DFT results

HSE06 gives the strontium zirconium nitride SrZrN<sub>2</sub> [No. 122] (at 3 GPa) a volume change of -4.056 %.
BLYP gives the V-Ni compound V<sub>2</sub>Ni<sub>7</sub> [No. 12] (remark: doubtful: it includes the strain energy of another functional's geometry) an E<sub>f</sub> of -0.07 eV per atom.
MS2 gives the titanium iridium silicide TiIrSi [No. 189] (remark: doubtful: it includes the strain energy of another functional's geometry) an E<sub>f</sub> of -0.90 eV per atom.
HSE06 gives the titanium cobalt nickel silicide Ti<sub>2</sub>Co<sub>3</sub>NiSi<sub>4</sub> [No. 21] a computed electronic band gap of 0.00 eV.
LDA gives the plutonium boride PuB<sub>12</sub> [No. 225] (+3% uniaxial strain along [001], other dimensions held) a magnetization M of 0.32 Bohr magnetons per atom.
SevenNet-l3i5 (machine-learned potential) gives the lanthanum zirconium arsenide LaZrAs<sub>2</sub> [No. 166] a Hill-averaged shear modulus G<sub>H</sub> of 40.37 GPa, a Young's modulus (Voigt–Reuss–Hill average) of 105.1 GPa, an elastic stiffness c11 of 134.6 GPa, an elastic stiffness c12 of 49.58 GPa, an elastic stiffness c13 of 73.95 GPa and an elastic stiffness c33 of 133.8 GPa.
r²SCAN gives the titanium niobium germanide Ti<sub>2</sub>Nb<sub>2</sub>Ge<sub>3</sub> [No. 166] a mean density of states in a window of roughly ±0.2 eV centred on E<sub>F</sub> of 0.351 states/eV per atom.
r²SCAN+D3(BJ) gives BiTe2I4 [P-1] a cell volume per atom of 43.1 A^3/atom.
As measured, PbZrO3 (Pbam) has a volume of 14.27 Å³/atom (100 K, diffraction). GGA-PBEsol gives the lead zirconium oxide PbZrO<sub>3</sub> [No. 148] a cell volume per atom of 16.5 A^3/atom.
PET-OMat-S (machine-learned potential) gives B1 KH a v<sub>L</sub> (polycrystal) of 4.356 km s⁻¹, an aggregate shear-wave velocity V<sub>S</sub> of 2.691 km s⁻¹ and a θ<sub>D</sub> from the mean sound velocity of 309.9 K.
GGA-PBEsol predicts that the palladium sulfide Pd<sub>2</sub>S [No. 194] has an E<sub>f</sub> of -0.20 eV per atom.
GGA-PBEsol gives the Ir-Ni compound IrNi<sub>3</sub> [No. 12] a magnetization M of 0.41 Bohr magnetons per atom.